DFT results

[HSE] Al2Se3 in No. 33, under uniaxial strain of +1.6% in the [100] direction: calculated bandgap = 1.8 eV [measured: unstrained Al2Se3 (wurtzite, P63mc): band gap 3.1 eV (298 K)]
[HSEsol] CuAl2-type Ta2Ni: calculated bandgap = 0.0 eV [measured: band gap 0 eV (C16, a metal, no gap)]
[r²SCAN] In2Ga2AlSb5 in No. 20, under biaxial strain of +0.5% in the (001) plane: unit-cell parameter a = 6.342 Å, cell length b = 31.76 Å, lattice parameter c = 6.276 Å, density ρ = 5.280 g/cm^3, average distance from each atom to its closest neighbor = 2.709 Å, minimum first-shell distance around Al = 2.674 Å
[SG4] CuInSn6 in No. 148: D(E) averaged from about 0.2 eV below to about 0.2 eV above E_F = 0.474 states/eV per atom
[BEEF-vdW] Mg2AlNbO6 in Fm-3m: average electron effective mass = 0.32 mₑ
[GGA-PBEsol] Ca8Bi3AsO2 in No. 38: E_f = -1.6 eV per atom
[GGA-PBEsol] GeO2 in No. 14: avg. NN distance at the Ge site (4 neighbors) = 1.754 Å
[GGA-PBEsol] spinel MgCo2O4: unit-cell parameter a = 8.068 Å, density ρ = 5.215 g/cm^3, average distance from each atom to its closest neighbor = 1.912 Å [measured: a = 8.13 Å (H1_1 (spinel type), diffraction)]
[r²SCAN+rVV10] ZrTi3Co2Ge2 in No. 6: E_f = -0.5 eV per atom
[r²SCAN+D4] Cs2UO2Cl4 in No. 12, under biaxial strain of +0.75% in the (001) plane: strain-induced change in total energy = 0.252 meV per atom, mean in-plane stress σ_∥ (positive = tensile) = 0.180 GPa
[OFR2] Ti2MoNi in Fm-3m: E_f = -0.3 eV per atom
[mBEEF] NaAlSe2 in No. 122 (remark: doubtful: it relaxed to a cell whose proportions differ from the given one's by over 8%): E_f = -1.2 eV per atom
[HSE06@PBE] SnSi7 in I-42m: calculated smallest valence-to-conduction band gap at the same k-point = 1.159 eV
[HSE] Ag5Pd5Sn2 in No. 47: D(E) averaged from about 0.4 eV below to about 0.4 eV above E_F = 0.231 states/eV per atom
[DFT-LDA] D019 V3Sn in No. 194: calculated bandgap = 0.0 eV [measured: V3Sn (Pm-3n): band gap 0 eV (a metal, no gap)]
[MS0] C22H12S4 in No. 2, under an applied pressure of 3 GPa: average electron effective mass = 2.94 mₑ